DFT results

r2SCAN gives TaW2MoAs4 (Pmm2) an electrical resistivity at 300 K of 25.3 uOhm cm.
r2SCAN predicts that VZn2Ga (P4/mmm) has an electrical resistivity at 300 K of 8.6 uOhm cm.
PBEsol predicts that LaZnInGa2 (Imm2) (same cell size and shape as LaAuInGa2) has an electrical resistivity at 300 K of 26.2 uOhm cm.
PBEsol gives Ru2Pt (Immm) an electrical resistivity at 300 K of 9.1 uOhm cm.
PBEsol gives Sr5Ga (P4/mmm) (same cell size and shape as Ca5Ga) an electrical resistivity at 300 K of 81.9 uOhm cm.
PBEsol gives Ti2MoCu6 (P6/mmm) an electrical resistivity at 300 K of 19.4 uOhm cm.
PBEsol predicts that Nb2WRuC4 (P3m1) has an electrical resistivity at 300 K of 33.6 uOhm cm.
r2SCAN gives ScTi2Al4 (I4/mmm) an electrical resistivity at 300 K of 28.8 uOhm cm.
PBEsol gives CoSe (P63/mmc) an electrical resistivity at 300 K of 30.9 uOhm cm.
PBEsol predicts that LuPd2Sn (Fm-3m) has an electrical resistivity at 300 K of 44.4 uOhm cm. When LuPd2Sn (Fm-3m) is measured, the resistivity is 64.4 μΩ cm (polycrystal, 300 K, ac van der Pauw four-probe).
r2SCAN predicts that Pt2CuAl (P4/mmm) has an electrical resistivity at 300 K of 11.0 uOhm cm.
PBEsol gives Cu (Fm-3m) (+5.4% shear strain between [001] and [110]) an electrical resistivity at 300 K of 1.7 uOhm cm. Measurements on unstrained Cu (fcc, Fm-3m) find a resistivity of 1.69 μΩ cm (298 K).
r2SCAN gives V2Pd (Fd-3m) (remark: doubtful) an electrical resistivity at 300 K of 73.8 uOhm cm.
PBEsol gives V5NbC2N4 (Amm2) an electrical resistivity at 300 K of 34.6 uOhm cm.
PBEsol predicts that Nb3Mo3Al2 (Pmm2) has an electrical resistivity at 300 K of 95.8 uOhm cm.
r2SCAN gives TiMoSi (Ima2) an electrical resistivity at 300 K of 53.8 uOhm cm.
PBEsol predicts that PdNiGe2 (Pmc21) (same cell size and shape as CoNiGe2) has an electrical resistivity at 300 K of 10.5 uOhm cm.
PBEsol predicts that Nb4ZnGaC2 (P-6m2) has an electrical resistivity at 300 K of 36.8 uOhm cm.
PBEsol gives HfW (P21/m) (same cell size and shape as TiW) an electrical resistivity at 300 K of 15.2 uOhm cm.
r2SCAN predicts that TaAl (P63/mmc) has an electrical resistivity at 300 K of 14.0 uOhm cm. In experiments on TaAl (phase not stated), the resistivity is 27 μΩ cm.
PBEsol predicts that TiZn2Ga (P4/mmm) has an electrical resistivity at 300 K of 10.3 uOhm cm.
r2SCAN predicts that RhCu5 (P4/mmm) has an electrical resistivity at 300 K of 7.1 uOhm cm.
r2SCAN gives PtNi3Si2 (P4mm) an electrical resistivity at 300 K of 16.0 uOhm cm.
PBEsol predicts that Si3C (Pmn21) (-1.5% biaxial strain in (100), no Poisson relaxation) (remark: doubtful) has an electrical resistivity at 300 K of 95.2 uOhm cm.